According to DFT (PBEsol), trigonal SnGe3Si8 (P3m1) (under biaxial strain of +2.4% in the (0001) plane) has a unit-cell parameter a of 4.024 Å, a c-axis lattice parameter of 19.38 Å, a density of 3.430 g cm⁻³, a mean nearest-neighbour distance of 2.416 Å, a minimum distance from Si to its nearest neighbors of 2.361 Å and a longest Si bond length in the first coordination shell of 2.599 Å.

At the DFT (PBE) level, orthorhombic NbRuO4 (Cmmm) shows a formation energy of -1.84 eV atom⁻¹.

According to DFT (r2SCAN), monoclinic InSc2Y3N6 (P2/m) has a calculated VBM–CBM gap of 0.97 eV.

At the DFT (PBEsol) level, hexagonal Na6SiSe (P-6m2) shows a formation energy of -0.28 eV atom⁻¹.

At the DFT (PBE) level, rutile (titanium(IV) oxide) shows an E − E(Pnma) of 20.92 meV/atom.

According to MACE-MPA-0 (machine-learned potential), tetragonal Cd4Sc (I4/m) has a single-crystal elastic constant C44 of 17.60 GPa.

At the DFT (PBE) level, Mo2RuCoSi2 (Pmmm) shows a formation energy of -0.01 eV atom⁻¹.

At the DFT (PBEsol) level, rhombohedral ordered Ta0.25Nb0.75P (R-3m) shows a single-crystal elastic constant C33 of 251.7 GPa, a single-crystal elastic constant C44 of 146.7 GPa, an isotropic Poisson ratio (VRH) of 0.298, a vL (polycrystal) of 6.298 km/s, a transverse elastic wave velocity in the polycrystal of 3.376 km/s and a ΘD (elastic) of 447.1 K.

At the rSCAN level, orthorhombic GeSiCSn (Pmn2_1) shows a mean density of states in a window of roughly ±0.2 eV centred on EF of 0.272 states/eV per atom.

At the DFT (r2SCAN) level, zincblende magnesium selenide shows a mean atomic volume of 26.2 Å³ per atom.

According to DFT (PBEsol), monoclinic ZnMnS2 (Cm) (under biaxial strain of +0.75% in the (010) plane) has a mean atomic volume of 19.7 Å³ per atom.

According to DFT (PBEsol), orthorhombic TaVO4 (Cmc2_1) has a net spin moment of 0.33 Bohr magnetons per atom.

According to r2SCAN+rVV10, akimotoite (MgSiO3) (R-3) (+2% uniaxial strain along [0001]) has a lowest zone-centre optic mode frequency (negative when imaginary) of 278.7 cm^-1.

At the DFT (PBE) level, monoclinic VTi2Hf2Si3 (Pm) shows a mean density of states in a window of roughly ±0.2 eV centred on EF of 0.677 states/eV per atom, a spin polarization P close to the Fermi level of 2.48 % and a maximum local spin moment of 0.462 Bohr magnetons.

At the DFT (r2SCAN) level, rock-salt thallium monoiodide (under biaxial strain of +0.5% in the (001) plane) shows an average high-frequency dielectric constant of 5.040. As measured, unstrained TlI (Cmcm) has an electronic permittivity of 7.7 (square of refractive index, labelled sodium D line).

According to PET-OMat-S (machine-learned potential), orthorhombic PtLi2P2O7 (Imma) has a bulk modulus K of 35 GPa.

At the DFT (PBE) level, a 2D sheet of ScSnSbSe4 shows a mean in-plane stiffness (2D Young's modulus) of 83.33 N/m.

According to DFT (PBEsol), rhombohedral VGaC2 (R3m) (in the unit cell of AlVC2) has a mean nearest-neighbour distance of 1.889 Å and a Ga-site bond length averaged over the 4 nearest neighbours of 2.022 Å.

At the PBE+D3 level, rock-salt lithium chloride (Fm-3m) shows a mean atomic volume of 16.4 Å³ per atom. When LiCl (Fm-3m) is measured, the volume is 17.00 Å³/atom (diffraction).

At the rev-vdW-DF2 level, trigonal ordered Zr0.5Ti0.5Cl3 (P-31m) shows a mean density of states in a window of roughly ±0.2 eV centred on EF of 0.519 states/eV per atom, a spin polarization P close to the Fermi level of 78.81 % and a maximum local spin moment of 0.498 Bohr magnetons.

According to B3LYP, SrTiO3 (P63/mmc) has a calculated lowest direct band-gap energy E_dir of 3.540 eV. Experiment gives SrTiO3 (perovskite, Pm-3m) a smallest direct gap of 3.75 eV (ellipsometry).

At the DFT (PBEsol) level, tetragonal TaZrPb2O6 (P4/mmm) (under biaxial strain of -1.5% in the (001) plane) shows a mean density of states in a window of roughly ±0.2 eV centred on EF of 0.425 states/eV per atom, an energy relative to the unstrained structure of 8.278 meV/atom and a mean biaxial stress (tension positive) of -6.224 GPa.

At the DFT (PBE) level, In2AlGaO6 (Cm) (-0.75% biaxial strain in the (001) plane) shows a calculated lowest direct band-gap energy E_dir of 2.223 eV.

At the DFT (PBEsol) level, β-quartz germanium(IV) oxide (remark: doubtful: it includes the strain energy of another functional's geometry) shows a formation energy of -1.53 eV atom⁻¹. Measurements on GeO2 (phase not stated) find a formation enthalpy of -538 kJ/mol (298 K).